Simulation summary

Ca$_2$MgNBi (space group P4/mmm) / DFT (LDA) (remark: without LO-TO splitting) / highest phonon wavenumber at q = 0 (without LO–TO splitting) 434 cm^-1
ordered In$_{0.75}$Ga$_{0.25}$P$_{0.25}$Sb$_{0.75}$ (space group R3m) / DFT (PBEsol) / lowest zone-center optical phonon frequency (negative if imaginary) 27.91 cm^-1
In$_2$ScN$_3$ (space group Immm) / DFT (PBEsol) / calculated lowest direct bandgap 1.308 eV
Ti2W (space group I4/mmm), -1.5% biaxial strain in the (001) plane / SevenNet-0 (machine-learned potential) / mean atomic volume 16.0 Å3/atom
CdS (space group P6$_3$mc), under 6 GPa pressure / DFT (PBEsol) (remark: without LO-TO splitting) / highest phonon wavenumber at q = 0 (without LO–TO splitting) 332 cm^-1 [measured: CdS (F-43m): highest zone-centre phonon 246 cm⁻¹ (film, 4.1 nm, 100 K, in situ resonant Raman)]
GaMnGe (space group P4/nmm) / MACE-MPA-0 (machine-learned potential) / lowest zone-center optical phonon frequency (negative if imaginary) 96.90 cm^-1
PbCsSb (space group P3m1) / DFT (PBEsol) / mean atomic volume 41.5 Å3/atom
Mg2Er (space group I41/amd) / r²SCAN+SOC / D(E) averaged from about 0.4 eV below to about 0.4 eV above E$_F$ 1.730 states/eV per atom / maximum spin magnetic moment on a single atom 2.661 Bohr magnetons / largest single-atom μ$_{orb}$ (magnitude) 1.105 Bohr magnetons [measured: Mg2Er (P63/mmc): ordered moment 7.6 μB (for Er, 3.7 K, neutron powder diffraction)]
MgSr$_2$BaO (space group P4/mmm) / vdW-DF / ΔH$_f$ -1.27 eV/atom
AlPd$_2$Y$_3$ (space group P4/mmm) / hybrid DFT (HSE06) / D(E) averaged from about 0.2 eV below to about 0.2 eV above E$_F$ 0.466 states/eV per atom
Ca$_2$BaAs$_2$ (space group P-3m1) / DFT (r2SCAN) / calculated lowest direct bandgap 1.841 eV
Mo$_2$WS$_4$Te$_2$ (space group Cm), +2% strain along [010], no Poisson relaxation / PET-OMat-S+D3(BJ) (machine-learned potential) (remark: without LO-TO splitting) / highest phonon wavenumber at q = 0 (without LO–TO splitting) 426 cm^-1